Computed values

Within HSE03, trigonal Al₂GaB₃N₆ [P3m1, No. 156] (shear strain of +3% between the [11-20] and [1-100] directions) is found to have a theoretical bandgap energy of 4.56 eV.
cubic SnZrBa₂O₆ [Fm-3m, No. 225] (under biaxial strain of +2% in the (001) plane, other dimensions fixed) was studied in RPBE, where its theoretical bandgap energy equals 3.16 eV. As measured, unstrained BaZr0.5Sn0.5O3 (alloy, Pm-3m) has a band gap of 4.2 eV (UV-vis diffuse reflectance at room temperature).
orthorhombic Na₂Si₂O₅ [Ccc2, No. 37] (under biaxial strain of +1% in the (001) plane, other dimensions fixed) was studied in GGA-PBE, where its theoretical bandgap energy equals 4.28 eV.
SiGe [I212121] was studied in GW (G0W0 from PBE), where its theoretical bandgap energy equals 0.89 eV. In the lab, Si0.5Ge0.5 (alloy, amorphous) shows an optical gap of 1.45 eV (film, hydrogenated a-Si,Ge:H, about 50 at.% Ge, glow discharge, Tauc plot).
Within HSE06@PBE, monoclinic Sn₂GeSiO₈ [Pm, No. 6] (ε_biax = +1% in the (001) plane) is found to have a theoretical bandgap energy of 2.82 eV.
Within GW (G0W0 from PBE), tetragonal TaAlPb₂O₆ [P4/mmm, No. 123] is found to have a theoretical bandgap energy of 2.85 eV.
θ-Al₂O₃ (uniaxial [010] strain of +0.5%) was studied in PBE0, where its theoretical bandgap energy equals 6.99 eV. In experiments on unstrained Al2O3 (θ, C2/m), the band gap is 7.4 eV.
Within HSE, cubic AlLaO₃ is found to have a theoretical bandgap energy of 4.95 eV. In the lab, AlLaO3 (perovskite) shows a band gap of 5.6 eV (d-state bandgap).
MoWSe4 [P-6m2] was studied in r²SCAN, where its theoretical bandgap energy equals 0.89 eV. Experiment gives Mo0.5W0.5Se2 (monolayer, P63/mmc) an optical gap of 1.63 eV (monolayer, 12 K, photoluminescence).
monoclinic PtHfS₄ [P2/m, No. 10] (uniaxial [001] strain of -1.5%) was studied in HSE06@PBE, where its theoretical bandgap energy equals 1.23 eV.
Within GGA-PBEsol, orthorhombic Ag₂La [Imma, No. 74] (under biaxial strain of +3% in the (010) plane, other dimensions fixed) is found to have a theoretical bandgap energy of 0.00 eV.
Within revPBE+D3, orthorhombic ZnCd₃Te₂Se₂ [Cmm2, No. 35] (uniaxial [010] strain of +0.75%) is found to have a theoretical bandgap energy of 0.79 eV.
Within optB88-vdW, trigonal Al₄In₂N₃Sb₃ [P3m1, No. 156] is found to have a theoretical bandgap energy of 0.00 eV.
monoclinic MoW₃Ge₂Si₆ [C2/m, No. 12] (ε_biax = -3% in the (100) plane) was studied in r²SCAN, where its theoretical bandgap energy equals 0.00 eV.
monoclinic Ge₃Zn₅O₈ [Pm, No. 6] was studied in GGA-PBE, where its theoretical bandgap energy equals 1.57 eV.
Within optB88-vdW, hexagonal SnMoTe₄ [P-6m2, No. 187] is found to have a theoretical bandgap energy of 0.00 eV.
Li4H4SeSO10 [P1] (+0.5% uniaxial strain along [100]) was studied in GGA-PBEsol, where its theoretical bandgap energy equals 4.29 eV.
monoclinic ordered Ge₀.₅Si₂.₅N₄ [Pm, No. 6] (ε_biax = +0.8% in the (010) plane) was studied in HSE06@PBE, where its theoretical bandgap energy equals 5.65 eV.
Within GGA-PBEsol, orthorhombic TaBiPb₂O₆ [Amm2, No. 38] (ε_biax = +1.5% in the (100) plane) is found to have a theoretical bandgap energy of 1.68 eV.
C40 CrSi2 [P6222] was studied in GW (G0W0 from PBE), where its theoretical bandgap energy equals 0.47 eV. Experimentally, CrSi2 (P6222) has a band gap of 0.35 eV (C40 hexagonal, indirect).
trigonal ordered In₀.₅Sc₀.₅N [P3m1, No. 156] (under 6 GPa pressure) was studied in GGA-PBE, where its theoretical bandgap energy equals 1.53 eV.
Within vdW-DF2, hexagonal VTiZrN [P-6m2, No. 187] is found to have a theoretical bandgap energy of 0.00 eV.
Within rev-vdW-DF2, trigonal CuAu₃Pd [P3m1, No. 156] is found to have a theoretical bandgap energy of 0.00 eV.
Within AM05, trigonal ordered Cd₀.₅Zn₀.₅S [P3m1, No. 156] (uniaxial [0001] strain of +2%) is found to have a theoretical bandgap energy of 1.45 eV.